AM05 run on CoIrPt4 in C2/m finished: net moment = 0.5 μB/atom
WC run on L12 TiCo₃, +2.4% biaxial strain parallel to (110), zero out-of-plane strain finished: net moment = 0.7 μB/atom
mBEEF run on V₃GaO₈ in Cm, monoclinic, -2.4% [010] uniaxial strain finished: net moment = 0.2 μB/atom
LDA+SOC run on BaRuF₆ in R3̄m, rhombohedral finished: net moment = 0.2 μB/atom
rev-vdW-DF2 run on Mg₂Ru₂O₈ClF in Cm, monoclinic finished: net moment = 0.1 μB/atom
r2SCAN+rVV10 run on CoRhFeGa in Pmmm, orthorhombic finished: net moment = 1.2 μB/atom
BEEF-vdW run on MgNdCo₂P₂ in P3̄m1, trigonal finished: net moment = 0.6 μB/atom
DD-r2SCANH run on CaMnCl6 in C2 finished: net moment = 0.4 μB/atom
WC run on EuAgSn₃ in I4mm, tetragonal finished: net moment = 1.4 μB/atom
PBEsol run on Ba2ZrMnO6 in Fm-3m (remark: not the ground state) finished: net moment = 0.3 μB/atom
WC run on FeN in I4/mmm, tetragonal finished: net moment = 0.0 μB/atom
vdW-DF-cx run on 1T-MnSe₂ finished: net moment = 1.0 μB/atom; vs lab value: MnSe2 (P-3m1): saturation moment per atom 1.3 μB (monolayer, film, approximate, MBE-grown on GaSe-seeded GaAs)
WC run on ZrIrCoAl in F-43m, +2.4% biaxial strain in the (001) plane finished: net moment = 0.2 μB/atom
PBEsol run on Mo2Co5Pt in Amm2 finished: net moment = 0.2 μB/atom
PBEsol run on Co₂FeAl in Fm3̄m, cubic, biaxially strained by -3% in the (001) plane finished: net moment = 1.2 μB/atom; vs lab value: unstrained Co2FeAl (Fm-3m): saturation moment per atom 1.38 μB (at 4.2 or 5 K)
HSEsol run on W₂Co₃Cu in R3̄m, rhombohedral, with the lattice vectors of Nb₂Co₃Cu finished: net moment = 1.2 μB/atom
BEEF-vdW run on Fe₂O₃ in R3̄c, rhombohedral finished: net moment = 0.4 μB/atom; vs lab value: saturation moment per atom 0.002 μB (α (hematite), in a saturating field, along perpendicular to [111], weak ferromagnetic moment of canted antiferromagnet)
r2SCAN+D3(BJ) run on D022 VPt₃ in I4/mmm, tetragonal, ε = +1.5% along [110], all other strain components zero finished: net moment = 0.3 μB/atom; vs lab value: unstrained VPt3 (I4/mmm): saturation moment per atom 0.025 μB (4.2 K, high-field magnetization to 150 kOe)
LDA run on Mg₄Mn₄SnSi₂Ge in I4mm, tetragonal finished: net moment = 0.5 μB/atom
PBEsol+SOC run on NaGdSe2 in R-3m finished: net moment = 1.7 μB/atom
PBEsol run on SrMn2H6 in P6/mmm finished: net moment = 0.7 μB/atom
PBEsol run on Mn2InGa in P4/mmm finished: net moment = 1.2 μB/atom
HSE06 run on ZrVAs2 in P63mc (remark: not the ground state) finished: net moment = 0.6 μB/atom
PBEsol+SOC run on In₂CrN₃ in C2/m, monoclinic finished: net moment = 0.0 μB/atom